{"formula": "zinc blende gallium(III) antimonide", "xc": "SCAN", "volume [Å³ per atom]": 28}
{"formula": "Au2GaAl3", "sg": "Pmmm", "case": "at 3 GPa", "xc": "PET-OMAD-S (machine-learned potential)", "volume [Å³ per atom]": 18}
{"formula": "AlScBi2O6", "sg": "P4/mmm", "xc": "PBEsol", "volume [Å³ per atom]": 12}
{"formula": "MgSnO2", "sg": "P2_1/m", "xc": "PBEsol", "volume [Å³ per atom]": 16}
{"formula": "sulfurous anhydride", "sg": "P4_12_12", "xc": "SevenNet-l3i5 (machine-learned potential)", "volume [Å³ per atom]": 28, "lab value": "SO2 (Aea2): volume 18.45 Å³/atom (143 K, diffraction)"}
{"formula": "Al3Cu2Ir", "sg": "Fmm2", "xc": "revPBE", "volume [Å³ per atom]": 14}
{"formula": "TaBiSr2O6", "sg": "Pmm2", "case": "external pressure of 2 GPa", "xc": "r²SCAN", "volume [Å³ per atom]": 16}
{"formula": "AgLiF3", "sg": "R3c", "xc": "PBE+D4", "volume [Å³ per atom]": 13}